Simulation summary

Calculations on the barium silver arsenide BaAgAs in P6_3/mmc, hexagonal with r2SCAN yield an average volume per atom of 27.8 A^3/atom. In the lab, it shows a volume of 27.32 Å³/atom (diffraction).
With r2SCAN, we obtain for the calcium ruthenium silicide CaRuSi in P4/nmm, tetragonal an average volume per atom of 20.0 A^3/atom.
Calculations on the strontium iron hydride Sr2FeH6 in Fm-3m, cubic with r2SCAN yield an average volume per atom of 11.3 A^3/atom.
Calculations on RhIrCu2 intermetallic in R3m, rhombohedral with r2SCAN yield an average volume per atom of 12.9 A^3/atom.
Calculations on the calcium palladium arsenide Ca2Pd8As in P4/mmm, tetragonal with r2SCAN yield an average volume per atom of 16.9 A^3/atom.
Calculations on ScRuSi in P-62m with r2SCAN yield an average volume per atom of 15.3 A^3/atom.
Calculations on HfZrO2 in P321 with r2SCAN yield an average volume per atom of 12.7 A^3/atom.
Calculations on ThPtGe2Si in I4mm, tetragonal with r2SCAN+rVV10 yield an average volume per atom of 18.9 A^3/atom.
With r2SCAN+rVV10, we obtain for CsHgSbSe3 in P2_1/c, monoclinic an average volume per atom of 32.6 A^3/atom.
With r2SCAN, we obtain for Gd3Ni2B2N3 in I4/mmm, tetragonal an average volume per atom of 12.4 A^3/atom.
Calculations on La2MgSn2 in P4/mbm with r2SCAN yield an average volume per atom of 30.4 A^3/atom.
Calculations on ThOsSi3 in I4mm with r2SCAN yield an average volume per atom of 17.9 A^3/atom.
Calculations on the rubidium tungsten molybdenum arsenide Rb3W2Mo4As6 in I4/mmm, tetragonal with r2SCAN yield an average volume per atom of 23.2 A^3/atom.
Calculations on Th2SbN2 in I4/mmm, tetragonal with r2SCAN+rVV10 yield an average volume per atom of 22.5 A^3/atom. As measured, it has a volume of 22.25 Å³/atom (diffraction).
With PBEsol, we obtain for YCdSn intermetallic in Pnma, orthorhombic an average volume per atom of 24.3 A^3/atom.
Calculations on MgHg2 in I4/mmm with PBEsol yield an average volume per atom of 21.1 A^3/atom. Measurements on it find a volume of 21.60 Å³/atom (diffraction).
Calculations on BaAu2 intermetallic in P6/mmm, hexagonal with PBE yield an average volume per atom of 29.1 A^3/atom. Measurements on it find a volume of 27.44 Å³/atom (diffraction).
Calculations on LaCo3 intermetallic in C2/m, monoclinic with r2SCAN yield an average volume per atom of 16.0 A^3/atom.
Calculations on magnesium cyanamide in P6_3/mmc, hexagonal with r2SCAN yield an average volume per atom of 10.8 A^3/atom.
Calculations on CuAlS2 in Cmmm with HSE06+D3 yield an average volume per atom of 18.9 A^3/atom. Experiment gives CuAlS2 (I-42d) a volume of 18.57 Å³/atom (diffraction).
Calculations on Ni2In2Bi intermetallic in P-3m1, trigonal with r2SCAN yield an average volume per atom of 20.6 A^3/atom.
With r2SCAN, we obtain for copper chromium disulfide in R3m, rhombohedral an average volume per atom of 16.3 A^3/atom. Experimentally, it has a volume of 16.20 Å³/atom (4 K, diffraction).
Calculations on ThAu4Pb intermetallic in F-43m, cubic with r2SCAN yield an average volume per atom of 21.7 A^3/atom.
Calculations on η-MgZn2 with PBEsol yield an average volume per atom of 15.9 A^3/atom. Experimentally, it has a volume of 16.23 Å³/atom (diffraction).